Calculated properties

With DFT-r2SCAN, we obtain for Ag<sub>5</sub>Zn<sub>4</sub>In (P4/mmm) an absorption of a small sphere in water (400 to 700 nm) of 13 μm²/μm³ and an absorption of a small sphere in water (700 to 1350 nm) of 2.8 μm²/μm³.
Calculations on beta-Li<sub>3</sub>VF<sub>6</sub> with r²SCAN+U yield a volume of 10.2 Å³ per atom. In the lab, it shows a volume of 10.46 Å³/atom (diffraction).
Calculations on Ca<sub>2</sub>ErRuO<sub>6</sub> (P2<sub>1</sub>/c) with DFT-r2SCAN (remark: 4f levels left out) yield a theoretical band gap of 1.19 eV.
Calculations on BaMnFeAs<sub>2</sub> (I-4m2) with DFT-r2SCAN yield a mean spins with what they induce (Mn) of 3.98 μB and a mean spins with what they induce (Fe) of 3.31 μB.
Calculations on Mg<sub>2</sub>NbN<sub>3</sub> (C2/c) with DFT-r2SCAN yield an electron mass (at 11° from [10−1]) of 0.39 m_e, an electron mass (at 20° from [101]) of 0.99 m_e and an electron mass (along b) of 1.2 m_e.
With r²SCAN+U, we obtain for Na<sub>2</sub>Li<sub>2</sub>NiTeO<sub>6</sub> (C2) an electron mass (at 16° from the normal to the bc plane) of 0.49 m_e, an electron mass (along b) of 0.55 m_e and an electron mass (at 16° from c) of 0.57 m_e.
With DFT-r2SCAN, we obtain for Ca2PuO5 (C2/c) a sizes of spin moments (with spin-orbit coupling, Pu) of 1.76 μB.
With r²SCAN shifted to the HSE06 gap + spin-orbit coupling, we obtain for Cs<sub>2</sub>RbPb<sub>2</sub>Cl<sub>7</sub> (I4/mmm) a theoretical onset above band gap of 0.00 eV, an onset of direct absorption at 10 per μm of 3.50 eV, a direct absorption at 589 nm of 0.00 per μm and an efficiency of an ideal solar cell 0.5 μm thick by direct absorption of 18.9 %.
With DFT-r2SCAN, we obtain for YFe<sub>3</sub> (R-3m) a volume of 15.8 Å³ per atom.
Calculations on La6Sb3AsSe2 (C2/m) with r²SCAN+rVV10 yield a states at the Fermi level per eV per atom of its element (La 5d) of 0.52, a states at the Fermi level per eV per atom of its element (La 4f) of 0.084, a states at the Fermi level per eV per atom of its element (Sb 5s) of 0.001, a states at the Fermi level per eV per atom of its element (Sb 5p) of 0.087, a states at the Fermi level per eV per atom of its element (As 4s) of 0.002 and a states at the Fermi level per eV per atom of its element (As 4p) of 0.068.
With DFT-r2SCAN, we obtain for Sc<sub>4</sub>SeS<sub>4</sub> (C2/m) an elastic constant (C44) of 45.8 GPa, an elastic constant (C55) of 45.6 GPa, an elastic constant (C66) of 63.1 GPa, an elastic constant (C15) of 0.8 GPa, an elastic constant (C25) of -6.5 GPa and an elastic constant (C35) of 24.4 GPa.
Calculations on Sc<sub>2</sub>Co<sub>3</sub>Ga<sub>4</sub> (Fmmm) with DFT-r2SCAN (remark: metallic, and in good metals electrons carry most of the heat) yield a bulk over shear modulus of 2.50, a longitudinal sound speed of 5.13 km/s, a transverse sound speed of 2.62 km/s, a mean sound speed of 2.93 km/s, a Debye temperature of 355 K and a minimum lattice thermal conductivity of 0.95 W/(m K).
Calculations on Na<sub>2</sub>MoCl<sub>6</sub> (R-3) with DFT-HSE06 yield a sizes of the largest moments within atomic spheres (Mo) of 1.41 μB.
With DFT-r2SCAN, we obtain for Ba<sub>3</sub>CaP<sub>2</sub>N<sub>6</sub> (P-3m1) (remark: elastically unstable) a density of 4.47 g/cm³.
Calculations on AsPSe<sub>3</sub> (Ima2) with r²SCAN+rVV10 yield an electrons per atom (filled shells, As 4s) of 1.8, a band centre from the valence band top (filled shells, As 4s) of -10.30 eV, an electrons per atom (filled shells, As 4p) of 2.8, an electrons per atom (filled shells, P 3p) of 3.0, an electrons per atom (filled shells, Se 4p) of 4.3 and a band centre from the valence band top (filled shells, Se 4p) of -2.52 eV.
Calculations on SrIr2GeAs (I4mm) with DFT-r2SCAN yield a nearest neighbours (Ir–As) of 2.45 Å, a nearest neighbours (Ir–Ge) of 2.46 Å and a nearest neighbours (Sr–As) of 3.32 Å.
With r²SCAN shifted to the HSE06 gap, we obtain for TlCu<sub>3</sub>Se<sub>2</sub> (C2/m) a theoretical onset above band gap of 0.33 eV, an onset of direct absorption at 10 per μm of 1.55 eV, a direct absorption at 589 nm of 21 per μm and an efficiency of an ideal solar cell 0.5 μm thick by direct absorption of 20.0 %.
Calculations on Sr<sub>3</sub>In<sub>8</sub>Ge<sub>3</sub> (Immm) with DFT-r2SCAN yield an electrons per atom (filled shells, In 5s) of 1.2, a band centre from the Fermi level (filled shells, In 5s) of -5.58 eV, an electrons per atom (filled shells, In 5p) of 2.2, a band centre from the Fermi level (filled shells, In 5p) of -3.06 eV, an electrons per atom (filled shells, Ge 4s) of 1.6 and a band centre from the Fermi level (filled shells, Ge 4s) of -7.78 eV.
Calculations on MoCr<sub>2</sub>Ni<sub>9</sub> (P4/mmm) with DFT-r2SCAN yield a mean Bader basin volume (Mo) of 12.6 Å³, a mean Bader basin volume (Cr) of 9.9 Å³ and a mean Bader basin volume (Ni) of 11.4 Å³.
Calculations on ScMg2Al (Pmmm) with DFT-r2SCAN yield a theoretical band gap of 0.00 eV.
With DFT-r2SCAN, we obtain for BaSrSn (F-43m) an elastic constant (C11) of 48.9 GPa, an elastic constant (C12) of 11.4 GPa and an elastic constant (C44) of 10.5 GPa.
With r²SCAN+rVV10 shifted to the HSE06 gap, we obtain for SrHfTe<sub>3</sub> (C2/m) a refractive index at 589 nm (nearly perpendicular to the ab plane) of 3.39, a refractive index at 589 nm (along b) of 4.36 and a refractive index at 589 nm (at 4° from a) of 4.67.
With DFT-r2SCAN, we obtain for Cu<sub>4</sub>AgAl<sub>3</sub> (Pmma) a bulk modulus of 135 GPa.
Calculations on NaLiSr2H6 (Fm-3m) with r²SCAN shifted to the HSE06 gap yield a direct absorption at 589 nm of 0.00 per μm and an efficiency of an ideal solar cell 0.5 μm thick by direct absorption of 0.2 %.